Computed values

DFT-r2SCAN gives Y₃Pd₂ (R3̄) a magnetic moment of 0.0 μB/atom.

DFT-r2SCAN gives SrAg₂ (P6/mmm) a magnetic moment of 0.0 μB/atom.

DFT-r2SCAN gives ZrCu (Pm-3m) a magnetic moment of 0.4 μB/atom.

DFT-r2SCAN gives HgCdBeP₃N₇ (R3m) a magnetic moment of 0.0 μB/atom.

r2SCAN+rVV10 predicts that Mn₂Sc₇S₁₀ (C2/m) has a magnetic moment of 0.0 μB/atom.

r2SCAN+U predicts that CsCoAlF₆ (C2/m) has a magnetic moment of 0.0 μB/atom.

r2SCAN+rVV10 predicts that NdPt₂B₂C (I4/mmm) (remark: 4f moments left out) has a magnetic moment of 0.0 μB/atom.

DFT-r2SCAN gives Cu₂HgS₂ (P2₁/c) a magnetic moment of 0.0 μB/atom.

DFT-r2SCAN gives NaSbTeO6 (R3) a magnetic moment of 0.0 μB/atom.

DFT-r2SCAN gives SrTi₂O₂ (R3̄m) a magnetic moment of 0.0 μB/atom.

DFT-PBE gives Pt5InAs (P4/mmm) a magnetic moment of 0.0 μB/atom.

r2SCAN+rVV10 predicts that Ti₃C₂O₂ (P3̄m1) has a magnetic moment of 0.0 μB/atom.

DFT-HSE06 gives ordered LuGa₀.₅Al₀.₅O₃ (P31m) a magnetic moment of 0.0 μB/atom.

DFT-r2SCAN gives KTaWO₆ (R3) a magnetic moment of 0.0 μB/atom.

r2SCAN+U gives Fe₂OF₄ (P1̄) a magnetic moment of 0.0 μB/atom.

r2SCAN+rVV10 predicts that GeI₂ (germanium diiodide) (P6₃mc) has a magnetic moment of 0.0 μB/atom.

DFT-r2SCAN predicts that IrZnAl (Fdd2) has a magnetic moment of 0.0 μB/atom.

DFT-PBE gives Cs5Te2Cl (Cmcm) a magnetic moment of 0.0 μB/atom.

DFT-r2SCAN gives TlSr₂O₃Cl (P6̄m2) a magnetic moment of 0.0 μB/atom.

DFT-r2SCAN gives Sr₂CrOsO₆ (I4/m) a magnetic moment of 0.0 μB/atom. Experiment gives Sr2CrOsO6 (R-3) a saturation moment per atom of 0.022 μB (polycrystal, 4.5 K, vibrating-sample magnetometry up to 35 T).

r2SCAN+rVV10 gives Al2TiO5 (Amm2) a magnetic moment of 0.0 μB/atom.

DFT-r2SCAN gives VFeB₂ (Pmma) a magnetic moment of 0.6 μB/atom.

DFT-r2SCAN predicts that La₃Ni (Pnma) (remark: the magnetic order is undecided) has a magnetic moment of 0.1 μB/atom.

DFT-r2SCAN predicts that YMgScSe4 (Imma) has a magnetic moment of 0.0 μB/atom.

DFT-r2SCAN predicts that C15 GdCo₂ has a magnetic moment of 1.7 μB/atom. In experiments on it, the saturation moment per atom is 1.63 μB (C15 cubic Laves).

DFT-r2SCAN predicts that NaSc₃O₂N₂ (R3̄m) has a magnetic moment of 0.0 μB/atom.

r2SCAN+rVV10 gives Tl₄BaTe₃ (P4/ncc) a magnetic moment of 0.0 μB/atom.

DFT-r2SCAN gives Tc₃O₈ (Cmmm) (remark: the magnetic order is undecided) a magnetic moment of 0.1 μB/atom.

DFT-PBE gives Be(H2PO2)(OH) (I212121) a magnetic moment of 0.0 μB/atom.

DFT-r2SCAN predicts that Mn₂Fe₆S₁₁ (C2) has a magnetic moment of 0.0 μB/atom.

r2SCAN+rVV10 predicts that Pb₅Hg₂Br₁₀ (Amm2) has a magnetic moment of 0.0 μB/atom.

r2SCAN+rVV10 gives TlCrSe₂ (R3m) (remark: the magnetic order is undecided) a magnetic moment of 0.8 μB/atom.